Simulation summary

zincblende AlP
functional: r2SCAN
volume: 20.5 Å³/atom

Bi1 Sb3 Te6 (space group Cm, monoclinic)
functional: MACE-MPA-0+D3(BJ) (machine-learned potential)
volume: 32.2 Å³/atom

Au1 Na3 O1 (space group Pm-3m, cubic)
functional: BLYP+D3(BJ)
volume: 17.5 Å³/atom

BaSbCl (space group Cc)
functional: PET-OMAD-S (machine-learned potential)
volume: 35.9 Å³/atom

Mg1 O3 Si1 (space group C2/m, monoclinic)
functional: MACE-MPA-0 (machine-learned potential)
volume: 9.4 Å³/atom
observed: Mg1 O3 Si1 (Pbca): volume 10.42 Å³/atom (diffraction)

B1 C1 Re4 Si2 Y2 (space group C2/m, monoclinic)
functional: RPBE
volume: 16.2 Å³/atom

MoCr2Ge6 (space group C222)
functional: PBE
volume: 14.5 Å³/atom

Cr2 Nb1 (space group P63/mmc, hexagonal)
functional: MACE-MPA-0 (machine-learned potential)
volume: 14.1 Å³/atom
observed: Cr2 Nb1 (Fd-3m): volume 14.13 Å³/atom (diffraction)

In3 O6 Sc1 (space group R3, rhombohedral)
functional: PBEsol
volume: 12.5 Å³/atom

C3 Ge2 Si5 (space group Cm, monoclinic)
functional: r2SCAN
volume: 13.9 Å³/atom

TiAl2GaO6 (space group R3)
functional: PBEsol
volume: 9.4 Å³/atom

Fe2 O3 (space group R-3c, rhombohedral)
functional: PET-OMat-S (machine-learned potential)
volume: 10.6 Å³/atom
observed: volume 10.04 Å³/atom (diffraction)

Hf1 O2 (space group C2/m, monoclinic)
functional: PBE
volume: 14.7 Å³/atom
observed: Hf1 O2 (P21/c): volume 11.53 Å³/atom (diffraction)

cubic LaAlO3 (space group Pm-3m, cubic)
functional: PBEsol
volume: 10.7 Å³/atom
observed: volume 11.08 Å³/atom (diffraction)

ScInN2 (space group P4/mmm)
functional: PET-MAD-S 1.6 (machine-learned potential)
volume: 12.0 Å³/atom

O4 Si1 Sn1 (space group Pc, monoclinic)
functional: SevenNet-0 (machine-learned potential)
volume: 18.6 Å³/atom